DFT results

DFT-PBEsol run on PbO, sheet, +1.5% biaxial strain in its plane finished: CBM effective mass = 0.38 mₑ
DFT-r2SCAN run on fluorite-type NiSi2, -2% uniaxial deformation along [001] finished: volume = 13 Å³/atom; vs experimental value: unstrained NiSi2 (Fm-3m): volume = 13.17 Å³/atom (diffraction)
HSE06@PBE run on Rh2S3 [R-3c], at 6 GPa finished: theoretical direct gap Eg,dir = 1.321 eV; vs experimental value: Rh2S3 (Pbcn) at ambient pressure: band gap = 0.8 eV (300 K, thermal activation)
HSE06@PBE run on InGa3Se3S [P3m1], -2.4% biaxial strain in the (0001) plane, other dimensions held finished: theoretical direct gap Eg,dir = 1.890 eV
DFT-PBE run on NaKH2S2 [#6] finished: volume = 22 Å³/atom
DFT-PBE run on Ag2CuSn intermetallic [#11] finished: shortest Sn–neighbor distance in the first coordination shell = 2.746 Å, longest center-to-vertex distance in the Sn coordination polyhedron = 3.291 Å
DFT-PBE run on PbNi3SnS2 [R-3m], -1.2% biaxial strain in the (0001) plane finished: density of states N(E) averaged over approximately EF ± 0.2 eV = 0.540 states/eV per atom, E_strained − E_unstrained = 1.907 meV per atom, average in-plane stress (tensile positive) = -1.259 GPa
DFT-PBEsol run on wurtzite Si0.5Ge0.5 [#186] finished: ΔE relative to Pm = 12.99 meV per atom